DFT results

NiGeF6 in R-3
functional: HISS
mean atomic volume: 12.1 Å³/atom

MgPb2SnTe4 in C2/m, at 3 GPa
functional: MACE-MPA-0 (machine-learned potential)
mean atomic volume: 30.4 Å³/atom

MoPt3 in P6_3/mmc
functional: HISS
mean atomic volume: 14.9 Å³/atom

BeCdHgO3 in Imm2
functional: DFT-PBEsol
mean atomic volume: 12.5 Å³/atom

SnF4 in I-43m, at 6 GPa
functional: PET-OMat-S+D3(BJ) (machine-learned potential)
mean atomic volume: 12.1 Å³/atom
measured: SnF4 (I4/mmm) at ambient pressure: volume 13.01 Å³/atom (diffraction)

Cd3Hg3SSe2Te3 in Cm
functional: DFT-PBEsol
mean atomic volume: 30.7 Å³/atom

Hf2N2S in P6_3/mmc
functional: DFT-PBEsol
mean atomic volume: 13.8 Å³/atom

Fe2GeSiY in I4mm
functional: HSE12s
remark: doubtful: the cell isn't fully relaxed
mean atomic volume: 17.6 Å³/atom

Ba2BiCs2Sb in P-4m2
functional: DFT-PBEsol
mean atomic volume: 51.2 Å³/atom

Ag3Pt4 in I4/mmm
functional: DFT-HSE06
mean atomic volume: 16.0 Å³/atom

thallium indium ditelluride in I-4m2
functional: vdW-DF3-opt1
mean atomic volume: 34.2 Å³/atom
measured: TlInTe2 (I4/mcm): volume 32.38 Å³/atom (diffraction)

Hf4AlAsN2 in P-6m2
functional: AM05
mean atomic volume: 15.1 Å³/atom

CoRh3Sn8 in P422
functional: MACE-MPA-0 (machine-learned potential)
mean atomic volume: 19.8 Å³/atom

Bi4CaO8Sr in Cm, +2.4% biaxial strain in the (100) plane
functional: r2SCAN+D4
mean atomic volume: 18.3 Å³/atom

Ge2HgO6Zn in R3
functional: SevenNet-l3i5+D3(BJ) (machine-learned potential)
mean atomic volume: 10.4 Å³/atom

Sc2SnSe in R-3m
functional: DFT-r2SCAN
remark: doubtful: it relaxed to a cell whose proportions differ from the given one's by over 8%
mean atomic volume: 23.0 Å³/atom

In2Si2S3O3 in P1
functional: DFT-r2SCAN
mean atomic volume: 17.2 Å³/atom

CuGaPt2 in P4/mmm
functional: DFT (LDA)
mean atomic volume: 13.5 Å³/atom

rhombohedral barium titanate
functional: DFT (LDA)
mean atomic volume: 12.4 Å³/atom
measured: volume 12.84 Å³/atom (diffraction)

zincblende magnesium selenide, +1% biaxial strain in the (110) plane
functional: DFT-PBEsol
mean atomic volume: 26.4 Å³/atom

sodium lutetium sulfide in R-3m
functional: DFT-PBEsol
mean atomic volume: 21.1 Å³/atom
measured: volume 21.69 Å³/atom (300 K, diffraction)

Ta3W5 in Im-3m
functional: SCAN
mean atomic volume: 16.2 Å³/atom

Ca3GeSn2Te6 in P1
functional: PET-MAD-S 1.6 (machine-learned potential)
mean atomic volume: 32.1 Å³/atom

PtS2Se2Ti in C2/m
functional: r2SCAN+rVV10
mean atomic volume: 21.1 Å³/atom

zinc metasilicate in P-1
functional: BEEF-vdW
mean atomic volume: 13.0 Å³/atom
measured: ZnSiO3 (C2/c): volume 11.05 Å³/atom (diffraction)

In5P3As2 in C2
functional: AM05
mean atomic volume: 26.6 Å³/atom

Cu2GaZr in Fm-3m
functional: rev-vdW-DF2
mean atomic volume: 14.9 Å³/atom

NbCo3Al2 in P4/mmm
functional: PET-OMat-S (machine-learned potential)
mean atomic volume: 12.5 Å³/atom

AuSn2 in Pnnm, +1.5% biaxial strain in the (010) plane
functional: PET-OMat-S (machine-learned potential)
remark: doubtful: it relaxed to a cell whose proportions differ from the given one's by over 8%
mean atomic volume: 27.0 Å³/atom
measured: unstrained AuSn2 (Pbca): volume 23.88 Å³/atom (diffraction)

CaO6RuSr2 in I4/m
functional: DFT-PBEsol
mean atomic volume: 13.3 Å³/atom

AgAsIn2S2 in I-4m2
functional: PBEsol+D3(BJ)
mean atomic volume: 24.5 Å³/atom

GaLiSSe in I2_12_12_1
functional: DFT-r2SCAN
mean atomic volume: 21.6 Å³/atom